{"compound": "B1 CsF", "observed": "volume 27.11 Å³/atom (diffraction)", "method": "r²SCAN+rVV10", "mean atomic volume [Å3/atom]": 26.3}